Crystal  Space group  System  Theory  Remark  Result  measured
CoPd3  Pmmn, No. 59  up-up-down-down spin configuration  r²SCAN  -  magnetization M 0.00 μB/atom  CoPd3 (alloy, Fm-3m): saturation moment per atom 0.85 μB (magnetic induction)
S  R-3m, No. 166  -  r2SCAN+D3(BJ)  -  ρ 2.482 g/cm3; mean NN distance 1.872 angstrom; lattice parameter a 3.173 angstrom; c-axis length 14.76 angstrom; average distance from the S site to its first coordination shell 1.872 angstrom  S (rhombic α, Fddd): density 2.07 g/cm³ (293 K)
C26H26S2  P-1, No. 2  -  mTASK  doubtful  orientationally averaged effective hole mass (harmonic average) 2.317 m_0  -
TaCo4Al5  P4/mmm  +1% biaxial strain in the (001) plane  r2SCAN+rVV10  -  volume 12.4 Å³ per atom  -
Sc2Cd  I4/mmm, No. 139  -  r²SCAN  -  volume 23.0 Å³ per atom  -
Hf2VTe6  C2/m, No. 12  -  rVV10  -  lowest optical-branch frequency at the BZ center (negative for an imaginary mode) 41.61 1/cm  -
Cu2MnGa  Fm-3m  -  PBEsol  -  bulk modulus B 145 GPa  -
tetradymite-type Sb2SeTe2  R-3m, No. 166  (11-20) plane strained biaxially by -3%  PET-OMAD-S+D3(BJ) (machine-learned potential)  -  elastic strain energy 13.15 meV atom⁻¹; average in-plane stress (tensile positive) -2.732 GPa  -
ordered NbAs0.5P0.5  Cm, No. 8  uniaxial strain ∥ [001]: +3%  r²SCAN  -  volume 16.9 Å³ per atom  -
Pb4Po3Te  Pm-3m  -  PET-MAD-S 1.6 (machine-learned potential)  without LO-TO splitting  top zone-centre optical mode 41 1/cm  -
RuW3C2N2  P3m1, No. 156  -  RPA@PBEsol  doubtful: it includes the strain energy of another functional's geometry  ΔHf 0.07 eV/atom  -
CsY2TlSe4  P-6m2, No. 187  -  MS2  doubtful: it includes the strain energy of another functional's geometry  ΔHf -1.66 eV/atom  -
Cu2Ga2Sn  P-3m1  -  SG4  -  volume 17.1 Å³ per atom  -
CuInSn2O6  R3, No. 146  uniaxial strain ∥ [11-20]: +2%  r²SCAN  -  elastic strain energy 2.938 meV atom⁻¹; stress along the uniaxial loading direction (positive for tension) 3.952 GPa  -
CrSeBr  C2/m, No. 12  -  HSE06  -  calculated electronic band gap 1.84 eV  -
Sc5Pt4Sn  P4/mmm, No. 123  -  r²SCAN  -  DOS near EF (about ±0.2 eV) 0.561 states/eV per atom  -
SnHg5S3TeSe2  Cm  -  HSE06  -  calculated electronic band gap 0.00 eV  -
HfGeS4  I4_1/a, No. 88  -  SevenNet-l3i5 (machine-learned potential)  -  lowest optical-branch frequency at the BZ center (negative for an imaginary mode) 71.46 1/cm  -
ordered Zr0.6Hf0.4S1.4Se0.6  P3m1, No. 156  -  PET-OMAD-S+D3(BJ) (machine-learned potential)  -  lowest optical-branch frequency at the BZ center (negative for an imaginary mode) 19.48 1/cm  -
Mn2Au4Zn3  C2/m, No. 12  -  r²SCAN  -  DOS near EF (about ±0.2 eV) 0.361 states/eV per atom; spin polarization near the Fermi level -24.62 %; largest on-site spin moment 4.258 μ_B  -
triclinic rubrene (C42H28)  P-1  -  r2SCANh  -  calculated electronic band gap 1.91 eV  optical gap 2.4 eV (lowest singlet exciton)
Sc2BiS  R-3m, No. 166  -  PBEsol  -  calculated electronic band gap 0.00 eV  -
Sr2AuP  R3m  -  LC-ωPBE+SOC  -  calculated electronic band gap 4.82 eV  -
ordered CaCd0.5Zn0.5Se2  Fmm2, No. 42  -  BEEF-vdW  -  lowest photon energy hν with α ≥ 10 μm⁻¹ 2.754 eV; R at 589 nm 20.73 %; real part of the complex refractive index at 589 nm 2.650; optical extinction coefficient at a wavelength of 589 nm 0.223; real part of the complex refractive index at 193 nm 1.491; optical extinction coefficient at a wavelength of 193 nm 1.518  -